Computed values

According to band alignment in G0W0 (on r2SCAN's bands), the (110) surface of ZnTe (space group F-43m) (atoms: as cut) has an ionisation energy by G0W0 of 5.93 eV and an electron affinity by G0W0 of 3.29 eV. In the lab, it shows an ionisation energy of 5.76 eV ((110) face). In the lab, ZnTe (zincblende, F-43m) shows an electron affinity of 3.53 eV (300 K). According to r2SCAN+rVV10, a (112)-oriented Hf2Te surface (space group I4/mmm) has a work function of 3.84 eV. At the r²SCAN level, YNaSi2N4 (space group I-4) shows a volume of 11.6 Å³ per atom. According to a learned potential, on slabs that it relaxed and DFT didn't, NiLi2O2 (space group P-3m1) (face: (0 0 1)) has a mean surface energy of the equilibrium shape, from slabs that a learned potential relaxed and DFT didn't of 0.81 J/m², a share of the equilibrium shape on its main form of face, from slabs that a learned potential relaxed and DFT didn't of 60 %, a flatness of the equilibrium shape, from slabs that a learned potential relaxed and DFT didn't of 1.74, an elongation of the equilibrium shape, from slabs that a learned potential relaxed and DFT didn't of 1, a sphericity of the equilibrium shape, from slabs that a learned potential relaxed and DFT didn't of 0.81 and a share of the equilibrium shape on {001}, from slabs that a learned potential relaxed and DFT didn't of 38 %. At the HSE06 level, In2Ge3Te3O18 (space group P321) shows an energy of formation of -1.28 eV per atom. According to VASP (PBE), Ag/Pd(100) (T = 260 K, F = 0.05 ML/s) has a terrace barrier of 0.474 eV, a descent barrier of 0.469 eV, a log10 of the islands per cm² of 12.77, a seed left bare at 1 ML of 20.4 % and an atoms swapped into the seed of 0.0 %. At the r2SCAN+rVV10 level, Ag3Rb3As2 (space group R-3m) shows a volume of 29.1 Å³ per atom. At the VASP (PBEsol, Makov-Payne) level, 10^19.5 cm⁻³ Si in AlGaN with 88% Al, grown at 900 °C and Δμ(N) = −1 eV shows a log10 of the free electrons per cm³ of 18.17, a log10 of the fixed negative charges per cm³ of 18.32 and a supersaturation of the donor of 0.367 eV. According to HSE (33% exact exchange) with charged-cell correction, Be-doped GaAs (10^17 cm⁻³) grown at 1000 °C with an anion share of 0.6 has an acceptor level of 0.0205 eV. At the HSE06 level, rubidium diuranate (space group P21/c) shows a theoretical least direct gap of 3.64 eV. According to our DFT code (r2SCAN), Na-doped SnSe (10^16 cm⁻³) grown at 540 °C with an anion share of 0.5 (remark: in holes, at the solubility limit) has a log10 of the doping limit per cm³ of 20.35. At the PBEsol level, In2Ir2La3Si2 (space group P-4m2) shows a volume of 22.9 Å³ per atom. According to PBE, a (310)-oriented CsCl-type nickel beryllide surface (no spin) has a surface energy of 2.55 J/m². At the HSE06+D3 level, LaPb3O4I (space group Cmcm) shows an energy of formation of -1.70 eV per atom. According to r²SCAN, tetragonal Ruddlesden-Popper Hf2Sr3O7 has a volume of 14.7 Å³ per atom. According to our DFT code (rVV10), Cu-exchanged B-LAU zeolite with 0 Ge has a binding of N2 of 99.8 kJ/mol, a binding of CO2 of 44.7 kJ/mol, a density of 1.98 g/cm³ and a largest sphere that passes of 3.3 Å.